Simulation summary

- orthorhombic VCrO4 in Cmcm, No. 63, +1.6% biaxial strain in the (010) plane: PBEsol (remark: not the ground state) volume per atom 11.5 Å^3/atom; vs lab value: unstrained VCrO4 (Cmcm): volume 11.38 Å³/atom (diffraction)
- Se in Pmma, No. 51: r2SCAN+D3(BJ) longest center-to-vertex distance in the Se coordination polyhedron 2.700 Å
- GaSbO4 in P3121, on the lattice of GaAsO4: PBE0@PBE calculated band gap E_g 4.40 eV
- B2 ZnAu in Pm-3m, No. 221: PBEsol electronic DOS in a window of about ±0.2 eV centered on the Fermi energy 0.231 states/eV per atom, average v_F 14.85 10⁵ m/s, shear modulus (VRH average) 23.51 GPa, modulus of elasticity (Hill average) 66.94 GPa, elastic modulus C11 151.5 GPa, elastic modulus C12 142.8 GPa; vs lab value: C11 147.4 GPa (single crystal, experiment), C12 133.9 GPa (single crystal, experiment)
- Ti4GeC3 in P-43m, No. 215: PBE a-axis lattice constant 4.980 Å, crystal density 4.036 g/cm^3, average nearest-neighbor distance 2.123 Å
- AlHf in P4/mmm, No. 123: r2SCAN elastic modulus C13 85.39 GPa, elastic modulus C33 174.0 GPa, elastic modulus C44 108.7 GPa, VRH Poisson's ratio 0.253, speed of sound (longitudinal, polycrystalline) 4.818 km s⁻¹, S-wave velocity of the polycrystalline material 2.771 km s⁻¹
- PbCsClBr2 in P4/mmm, No. 123: LDA bulk elastic modulus 27 GPa
- Al2LuBO6 in R32, No. 155: HSE06@PBE calculated band gap E_g 5.12 eV
- Sn3BaO6 in R3m, No. 160: PBEsol ΔH_f -1.49 eV atom⁻¹
- SnSi2CGe2 in Imm2, -1.2% biaxial strain in the (010) plane: PBE a-axis lattice constant 3.790 Å, lattice constant b 11.37 Å, lattice constant c 5.354 Å, crystal density 4.781 g/cm^3, average nearest-neighbor distance 2.120 Å, min. C–1NN distance 1.890 Å
- NbLi2Se2 in P-4m2, No. 115, +1.6% biaxial strain in the (001) plane: rSCAN electronic DOS in a window of about ±0.2 eV centered on the Fermi energy 0.739 states/eV per atom, total energy per atom referenced to zero strain 2.252 meV/atom, direction-averaged in-plane stress σ_ip (positive for tension) 0.989 GPa
- MnVSi3 in Cmcm, No. 63: PBE maximum site-projected spin moment 2.380 μB
- GaScN2 in P-4m2, No. 115: PET-MAD-S 1.6 (machine-learned potential) volume per atom 12.9 Å^3/atom
- ZrTiO4 in Cmmm, +2% uniaxial strain along [100]: PBEsol total energy per atom referenced to zero strain 5.005 meV/atom, uniaxial stress (tension positive) 6.912 GPa
- Al6P3As2Sb in Cm, No. 8: PBEsol (remark: doubtful: it relaxed to a cell whose proportions differ from the given one's by over 8%) calculated direct gap E_g,dir 0.742 eV
- SnCe2O6 in P-3m1, No. 164: PBEsol ΔH_f -2.79 eV atom⁻¹